In3P2As in No. 44 was studied in LDA, where its volume equals 26 Å³ per atom.

Within PBE, CoAl3 in P4/mmm (-1.2% uniaxial strain along [100]) (remark: without LO-TO splitting) is found to have a highest zone-center phonon frequency of 311 cm⁻¹.

Within PBE, HfCo6Ge6 in No. 191 is found to have a density of states within about 0.4 eV of the Fermi level of 0.737 states/eV per atom.

Within PBEsol+D3(BJ), GaAlSe3 in No. 167 (remark: doubtful: it includes the strain energy of another functional's geometry) is found to have a formation energy of -0.5 eV per atom.

Within PBE+D3(BJ), Bi2Sb2Se3Te3 in Cm (at 3 GPa) is found to have a volume of 28 Å³ per atom.

osbornite (titanium(III) nitride) ((110)-plane biaxial strain: +3%, cell clamped out of plane) was studied in GFN1-xTB (tight binding), where its energy relative to the unstrained cell equals 27.96 meV/atom and its mean in-plane stress, positive in tension equals 14.02 GPa.

TaMoCo4 in No. 216 was studied in EAM (force field) (remark: without LO-TO splitting), where its highest zone-center phonon frequency equals 425 cm⁻¹.

Within PBE, Mo6SnAs in Pm-3 is found to have a density of states within about 0.2 eV of the Fermi level of 0.600 states/eV per atom.

Within PBE, EuGe2-type barium silicide is found to have a density of states within about 0.2 eV of the Fermi level of 0.330 states/eV per atom and a mean Fermi velocity of 5.466 10⁵ m/s.

TiSiC2 in No. 156 was studied in SevenNet-0 (machine-learned potential), where its bulk modulus equals 220 GPa.

Within MACE-MPA-0 (machine-learned potential), Ti3V3GeSi2 in P-62m (remark: without LO-TO splitting) is found to have a highest zone-center phonon frequency of 366 cm⁻¹.

Within PBEsol, cubic trilithium bismuthide in No. 225 is found to have a lowest optical phonon at the zone centre (negative if imaginary) of 168.9 cm⁻¹.

Within r2SCAN+rVV10, chromium(III) nitride in No. 139 (remark: doubtful) is found to have a density of states within about 0.4 eV of the Fermi level of 0.098 states/eV per atom.

Within PBE, zincblende copper monoiodide (under 2 GPa) (remark: without LO-TO splitting) is found to have a highest zone-center phonon frequency of 141 cm⁻¹. Experiment gives CuI (F-43m) at ambient pressure a highest zone-centre phonon of 133 cm⁻¹ (single crystal, 80 K, Raman).

Within PBEsol, Ag3Cl2Br in I4/mmm is found to have a mean electron effective mass of 0.23 electron masses.

Within PET-OMat-S (machine-learned potential), CoPtNiAl in No. 47 is found to have a bulk modulus of 180 GPa.

A sheet of NbWTiS6 was studied in PET-OMAD-S (machine-learned potential), where its formation energy equals -1.0 eV per atom.

ScGaAl2N4 in P4mm was studied in r2SCAN (remark: doubtful: it includes the strain energy of another functional's geometry), where its formation energy equals -1.2 eV per atom.

Within PBE, HfWO5 in No. 6 (ε_biax = -2% in the (001) plane) is found to have an energy relative to the unstrained cell of 10.73 meV/atom and a mean in-plane stress, positive in tension of -6.283 GPa.

Within PBE, Pr4Fe3B6 in No. 166 is found to have a volume of 15 Å³ per atom.

Within PBEsol, Mg2LaTaO6 in No. 148 ((0001)-plane biaxial strain: +2%, cell clamped out of plane) is found to have an energy relative to the unstrained cell of 11.18 meV/atom and a mean in-plane stress, positive in tension of 7.050 GPa.

NiAs-type cobalt monoarsenide was studied in PBEsol, where its density of states within about 0.2 eV of the Fermi level equals 0.617 states/eV per atom and its mean Fermi velocity equals 4.930 10⁵ m/s.

Within GFN1-xTB (tight binding), ruthenia in No. 141 is found to have an energy relative to the rutile structure of 172.9 meV/atom.

Within PW91, Pt2CoIrSi8 in R3m (remark: doubtful: it includes the strain energy of another functional's geometry) is found to have a formation energy of -0.4 eV per atom.